Sn3GeTeS3Se4, 2D form by DFT-PBEsol => ionization potential (IP) 5.80 eV
ZrTiO4 (space group Pc), (010) surface, 10.0 Å film by MACE-MPA-0 (machine-learned potential) => surface energy γ 1.22 J/m2
α-cristobalite SiO2 (001) surface (space group P4_12_12), 8.9 Å thick by HSE06@PBE => computed minimum direct energy gap 5.506 eV; vs measured: bulk SiO2 (P42/mnm): optical gap = 8.75 eV (single crystal, 290 K, optical absorption threshold)
In2AlP3 (space group P3m1), Hf substituting for In (site 1 of 2), 1 in 8 by DFT-r2SCAN (remark: doubtful: the moment doesn't fit the electron count, so bands are partly filled on this k-mesh) => total spin magnetic moment of the cell 0.883 μ_B, largest atomic spin magnetic moment 0.373 μ_B
NbCo2Al (space group P4/mmm), neutral Al on the Co site (Al_Co), vs. pure elements, 32 atoms/cell by rSCAN (remark: doubtful: it includes the strain energy of another functional's geometry) => formation energy -0.01 eV
InNbSe2Te2 (space group P2/m) by PBE+D3(BJ) => D(E) averaged from about 0.4 eV below to about 0.4 eV above EF 0.435 states/eV per atom, Hill-averaged shear modulus GH 21.21 GPa, VRH Young's modulus 54.16 GPa, νH 0.277
LiZnPS4 (space group I-4), (100) surface, 8.6 Å film by DFT-PBEsol => average nearest-neighbour interatomic distance 2.119 Å, separation of the film's two opposite outermost atomic planes 8.362 Å, shortest interatomic distance 1.972 Å
MoPt2 (001) surface (space group Immm), 8.3 Å thick by optB88-vdW => workfunction 5.66 eV
GaAl4As3Sb2 (space group Cm), substitutional Sn on the Sb site (Sn_Sb) (site 1 of 2), substitution level 1/6 by DFT-r2SCAN => a-axis lattice constant 7.153 Å, lattice parameter b 4.146 Å, c-axis lattice parameter 17.30 Å, mean dopant–neighbour distance over the 4 closest atoms 2.608 Å, relative change in volume per atom -0.068 %
Al2GeSiO7 (space group Cm), (010) surface, 3.9 Å film by HSE06@PBE => computed E_gap 2.95 eV
LaLuY2O6 (space group P3m1) by revTPSS (remark: doubtful: it includes the strain energy of another functional's geometry) => energy relative to the composition-weighted average of LaYO3 and LuYO3 in their P3m1 forms 22.40 meV atom⁻¹
RuPdSi4 (space group R-3m), neutral vacancy on the Si sublattice (V_Si) (4-fold site), 24-atom simulation cell by DFT-r2SCAN (remark: doubtful) => D(E) averaged from about 0.4 eV below to about 0.4 eV above EF 0.320 states/eV per atom
rock-salt PbSe (001) surface, 12.4 Å thick by DFT-HSE06 => computed E_gap 1.54 eV; vs measured: bulk PbSe (cubic, Fm-3m): band gap = 0.28 eV
Pt2Si3 (space group P63/mmc), (0001) surface, 12.0 Å film by PW91 => workfunction 4.34 eV
Fe6Co6PtNi (space group P4mm), substitutional Ru on the Co site (Ru_Co) (site 4 of 6), x_Ru = 8.33% by DFT-PBE => D(E) averaged from about 0.4 eV below to about 0.4 eV above EF 0.925 states/eV per atom, spin polarization around the Fermi energy -47.27 %, total spin magnetic moment of the cell 54.73 μ_B, largest atomic spin magnetic moment 2.807 μ_B
SiGe (space group P6_3mc), substitutional Al on the Si site (Al_Si) (site 2 of 2), substitution level 1/16 by AM05 => computed HOMO-LUMO gap 0.000 eV
Ga3AsSb2 (space group Imm2) by DFT-PBE => cell volume per atom 27.9 Å³ per atom
H2Al2SO3, neutral vacancy on the S sublattice (V_S) in a sheet, 32-atom simulation cell by HSE06@PBE (remark: doubtful) => ionization potential (IP) 5.01 eV
pyrochlore Lu2Zr2O7 by PW91 => average electron effective mass 0.56 m0
hexagonal Gd2O3 (space group P-3m1), (0001) surface, 11.5 Å film by DFT-r2SCAN => ionization potential (IP) 6.05 eV
ScInO3 (space group R32) by DFT-PBEsol => Hill-averaged shear modulus GH 69.94 GPa, VRH Young's modulus 185.4 GPa, C11 294.6 GPa, C12 154.4 GPa, C13 120.5 GPa, C33 234.7 GPa
α-SnO (space group P4/nmm) by DFT (LDA) => D(E) averaged from about 0.2 eV below to about 0.2 eV above EF 0.058 states/eV per atom
Ga5P2As3 (100) surface (space group Imm2), 5.9 Å thick by HSE06@PBE => computed minimum direct energy gap 1.078 eV; vs measured: bulk GaAs0.6P0.4 (alloy, F-43m): band gap = 1.91 eV (300 K)
HfTi2N2O (space group I4mm) by optB88-vdW => D(E) averaged from about 0.4 eV below to about 0.4 eV above EF 0.447 states/eV per atom
LiFeSSe (space group P3m1) by PET-OMat-S (machine-learned potential) => bulk modulus B0 28 GPa
NaLiCO3 (space group C2/m) by DFT-PBE => mass density 2.172 g/cm^3, average nearest-neighbour interatomic distance 1.594 Å, a-axis lattice constant 8.569 Å, lattice parameter b 5.485 Å, c-axis lattice parameter 6.123 Å, conventional unit-cell parameter β 107.2 degrees
BiSbTe3, substitutional Si on the Sb site (Si_Sb) in a sheet, with 14.3% silicon and +0.8% equibiaxial strain in the sheet plane by DFT-PBE => ionization potential (IP) 4.88 eV
Ga4AlN5 (100) surface (space group I-4), 7.1 Å thick by DFT-PBEsol => surface energy γ 3.49 J/m2
SnGe2SeTe2 (space group Cm) by DFT-PBE => formation energy -0.18 eV per atom
ScInGa2O6 (space group R3) by DFT-PBE => a-axis lattice constant 5.270 Å, c-axis lattice parameter 13.99 Å, mass density 5.851 g/cm^3, average nearest-neighbour interatomic distance 1.987 Å, average distance from Ga to its 6 nearest neighbors 2.053 Å
IrO2 (001) surface (space group P4_2/mnm), 7.9 Å thick by DFT-PBEsol => D(E) averaged from about 0.2 eV below to about 0.2 eV above EF 0.847 states/eV per atom
La2Ni3PdZn3Ge3 (space group P3m1) by DFT-r2SCAN (remark: doubtful: it includes the strain energy of another functional's geometry) => energy relative to the composition-weighted average of La2Pd4Zn3Ge3 and La2Ni4Zn3Ge3 in their P6/mmm forms 10.22 meV atom⁻¹